With DFT-r2SCAN, we obtain for In at the Zn position in Sc₂ZnO₄ spinel (1 of 4 replaced) (remark: doubtful) a net magnetic moment of the simulation cell (spin only) of 0.208 μB and a highest spin moment of any atom of 0.036 μB. With r2SCAN+D3(BJ)-ATM+SOC, we obtain for the neutral Pt vacancy in ZrPtSi₂ [P2₁/m] (vs. pure elements, 32 atoms/cell) (remark: doubtful: it includes the strain energy of another functional's geometry) an energy of formation of 3.46 eV. Calculations on Nb₃Mo₉S₆As₂Se₁₆ [Cm] (widely separated impurity pair) with HISS (remark: doubtful: it includes the strain energy of another functional's geometry) yield an E_int of the pair (< 0 for attraction) of -0.085 eV. With r2SCAN+D3(BJ), we obtain for Te at the Ag position in AgNCO [P2₁/m] (1 of 8 replaced) a net magnetic moment of the simulation cell (spin only) of 1 μB and a highest spin moment of any atom of 0.289 μB. With PET-OMat-S (machine-learned potential), we obtain for KGaH₂ [Cmcm] a volume of 18.7 Å3/atom. With r2SCAN+D3(BJ)-ATM, we obtain for Sc2BiSbO8 [Cmmm] a volume of 12.3 Å3/atom. With DFT-r2SCAN, we obtain for Bi substituting for Se (site 1 of 3) in a sheet of Hf2PtS3Se3 (1 in 9) (remark: doubtful) a VBM depth below vacuum of 5.03 eV. With DFT-HSE06, we obtain for B at the C position in Ge₃SiC [C2/m] (1 of 6 replaced) a substitution energy of -1.44 eV. With DFT-r2SCAN, we obtain for Mo at the vanadium position in VSe [Cmcm] (1 of 16 replaced) (remark: doubtful) a calculated electronic gap between occupied and empty levels of 0.291 eV. Calculations on the neutral P vacancy (9-fold site) in ScRu₆P₄ [P6̄m2] (33-atom supercell) with DFT-PBEsol yield a DOS near EF (about ±0.4 eV) of 0.673 states/eV per atom. With r2SCAN+D3(BJ), we obtain for neutral Li at an interstitial site in TiP₂S₆ [R3] (36-atom supercell) a net magnetic moment of the simulation cell (spin only) of 1 μB and a highest spin moment of any atom of 0.276 μB. Calculations on Ni at the Ir position (next to 12 Ir) in Ir₇Ga [Fm3̄m] (dopant: Ni, 3.57%) with HISS yield a DOS near EF (about ±0.4 eV) of 0.493 states/eV per atom. Calculations on the (001) surface of La5P4As [Immm] (10.6 Å film) with DFT-PBEsol yield an electron work function of 3.32 eV. Calculations on a (100)-oriented film of Ti₃PdAl₂ (thickness ≈ 10 Å, indexed as {110} in the underlying tetragonal cell, Zn substituted for the outermost Al) with DFT-PBEsol yield an electron work function of 3.90 eV. Calculations on rocksalt SrO [Fm3̄m] with MS0 yield a calculated widest gap in the density of states around EF of 3.836 eV and a calculated electronic gap between occupied and empty levels of 3.836 eV. In experiments on it, the band gap is 5.9 eV (rock-salt). With DFT-r2SCAN, we obtain for Cl at the N position (3-fold site) in BaHf₃N₄ [P6₃/mmc] (1 of 24 replaced) a DOS near EF (about ±0.4 eV) of 0.267 states/eV per atom. With DFT-r2SCAN, we obtain for the neutral C vacancy (site 4 of 4) in Sn₂Si₅C₄Ge₃ [P1] (vs. pure elements, 28 atoms/cell) an energy of formation of 0.06 eV. With DFT-r2SCAN, we obtain for Ba substituting for Y in YB6 [Pm-3m] (1 in 4) a DOS near EF (about ±0.4 eV) of 0.112 states/eV per atom. Calculations on the (101) face of Ta₂Ru [P4/mmm] (12.1-Å-thick slab) with DFT-HSE06 (remark: doubtful: it includes the strain energy of another functional's geometry) yield an E_surf of 3.06 J m⁻². Calculations on neutral O at an interstitial site in Mo₃VSe₈ [Imm2] (24-atom supercell) with rVV10 yield a DOS near EF (about ±0.4 eV) of 0.138 states/eV per atom. Calculations on SrCaCu2As2 [P-3m1] with DFT-HSE06 yield an a of 4.240 Å, a unit-cell edge length c of 8.207 Å, a mass density of 5.258 g cm⁻³, a ⟨dNN⟩ of 2.693 Å and a separation of the closest pair of atoms of 2.449 Å. Calculations on SrIr₂In₂ [I4/mmm] with DFT-PBEsol yield an elastic stiffness coefficient c33 of 176.4 GPa, an elastic stiffness coefficient c44 of 33.80 GPa, a Poisson's ratio (Voigt–Reuss–Hill average) of 0.367, a polycrystalline longitudinal elastic wave velocity vl of 3.784 km s⁻¹, a transverse acoustic velocity vT in polycrystalline form of 1.736 km s⁻¹ and a ΘD (elastic) of 207.8 K. With DFT-r2SCAN, we obtain for Sn substituting for Ga in Mo2GaC MAX phase [P63/mmc] (1 in 8) a DOS near EF (about ±0.4 eV) of 0.570 states/eV per atom. Calculations on NpAs₂ [P4/nmm] with DFT-PBEsol yield an a of 3.908 Å and a unit-cell edge length c of 7.890 Å. In experiments on it, a = 3.93, c = 8.137 Å (diffraction). Calculations on an ultrathin sheet of YFBr₂ [P6₃/mmc] (2-layer stack) with HSE06+D3 yield a cleavage energy Ecl of 0.16 J m⁻². With DFT-r2SCAN, we obtain for the (110) face of Sc₅ZrIn₄ [P4/mmm] (4.6-Å-thick slab) an electron work function of 3.69 eV. With LAK, we obtain for Pd3Tl2Se2 [R-3m] a DOS near EF (about ±0.4 eV) of 0.512 states/eV per atom. With DFT-r2SCAN, we obtain for the (100) surface of Ti2PdSi2 [P4/mbm] (9.3 Å film) a ⟨dNN⟩ of 2.457 Å, an extent of the slab's atomic coordinates along the surface normal of 8.128 Å and a separation of the closest pair of atoms of 2.309 Å. Calculations on the (101̄0) face of IrRh₂NiAl₄ [R3̄m] (3.6-Å-thick slab) with DFT-r2SCAN yield an E_surf of 2.28 J m⁻². Calculations on the (101̄0) face of Sc₃Pd₂In₃ [P6̄2m] (12.8-Å-thick slab) with DFT-HSE06 yield a calculated VBM–CBM gap of 0.00 eV. Calculations on a (110) film of HfTi2Se (about 10 Å thick (on the ordered crystal's own axes), with Mo for the outermost Ti) with DFT-PBEsol yield a DOS near EF (about ±0.2 eV) of 0.859 states/eV per atom. Calculations on ZrHf2S [Cmcm] with DFT-HSE06 yield a volume of 19.0 Å3/atom.